DFT results

Measurements on PtNiF6 (R-3) find a volume of 12.00 Å³/atom (diffraction). According to PBEsol, PtNiF6 [R-3] has a volume of 12 Å³ per atom.

In experiments on TaAgO3 (R3c), the volume is 12.10 Å³/atom (diffraction). According to N12, TaAgO3 [R-3c] has a volume of 12 Å³ per atom.

At the r2SCAN level, MoZrCN [P-6] shows a volume of 12 Å³ per atom.

According to rev-vdW-DF2, Te2Se [R3m] (-1% biaxial strain in the (0001) plane) has a volume of 31 Å³ per atom.

At the PBEsol level, Hg3CdSSeTe2 [Amm2] shows a volume of 31 Å³ per atom.

According to r2SCAN, Fe2RuIrSr2Si4 [C222] has a volume of 18 Å³ per atom.

At the LDA level, TaSi4C5 [P3m1] shows a volume of 11 Å³ per atom.

At the r2SCAN level, Hf6C2O [P-31m] shows a volume of 16 Å³ per atom.

At the PBEsol level, Cd4TeSe3 [P-43m] shows a volume of 30 Å³ per atom.

According to PBEsol, PdRb2F5 [P4/mmm] ((100) in-plane biaxial strain of +2.4%) has a volume of 20 Å³ per atom.

Experimentally, HgTe (F-43m) has a volume of 33.50 Å³/atom (diffraction). According to MS0, HgTe [P6_3/mmc] has a volume of 27 Å³ per atom.

According to r²SCAN+SOC, InGa3P2Sb2 [Pm] (-3% uniaxial strain along [100]) has a volume of 25 Å³ per atom.

At the r2SCAN level, Zn2CdMg3O6 [P3m1] shows a volume of 12 Å³ per atom.

According to r2SCAN, RaCd2Bi2 [P-3m1] has a volume of 36 Å³ per atom.

According to mBEEF, RuNb5 [P4/mmm] (uniaxially strained by +1.6% along [100]) has a volume of 17 Å³ per atom.

Measurements on C5H3ClN2O2 (P1) at ambient pressure find a volume of 11.50 Å³/atom (100 K, diffraction). At the HSE06+D3(BJ) level, C5H3ClN2O2 [P1] (under an applied pressure of 4 GPa) shows a volume of 10 Å³ per atom.

Experimentally, TiLa2MgO6 (P21/c) has a volume of 12.10 Å³/atom (diffraction). According to LDA+U, TiLa2MgO6 [R-3] has a volume of 12 Å³ per atom.

According to PBEsol, NiB4 [R-3m] ((0001) in-plane biaxial strain of +2%) has a volume of 7 Å³ per atom.

At the PBEsol level, ZnNi2Sc3 [P4/mmm] ((100) in-plane biaxial strain of +1.2%) shows a volume of 16 Å³ per atom.

According to r2SCAN, Ga2ZnSiN4 [I-42m] has a volume of 11 Å³ per atom.

According to LDA, Mo2VN3 [R32] has a volume of 9 Å³ per atom.

At the r2SCAN level, TiWNb2C4 [Cm] shows a volume of 11 Å³ per atom.

At the MACE-MPA-0 (machine-learned potential) level, Na3Tl2InO6 [C2/m] shows a volume of 14 Å³ per atom.

According to MACE-MPA-0 (machine-learned potential), pyrite-type SiN2 ((001) in-plane biaxial strain of -2.4%) has a volume of 7 Å³ per atom.

According to PBEsol, Ta3C2 [R-3c] has a volume of 13 Å³ per atom.

According to MACE-MPA-0 (machine-learned potential), CuIn2O4 [I4/mmm] has a volume of 12 Å³ per atom.

According to HSE12s, GaAlTe3 [Cc] ((100) in-plane biaxial strain of -1%) has a volume of 32 Å³ per atom.

At the r²SCAN+D3(BJ) level, HgGaI4 [P-1] shows a volume of 39 Å³ per atom.

According to PBEsol, TiPd7 [I4/mmm] (+2.4% biaxial strain in the (100) plane) has a volume of 15 Å³ per atom.

According to r2SCAN, Nb2CdMgS7 [C2] has a volume of 25 Å³ per atom.

Experimentally, MgTe (P63mc) has a volume of 32.42 Å³/atom (diffraction). At the PET-MAD-S 1.6+D3(BJ) (machine-learned potential) level, NiAs-type MgTe shows a volume of 26 Å³ per atom.

At the rSCAN level, Cu2Ru [P-3m1] shows a volume of 12 Å³ per atom.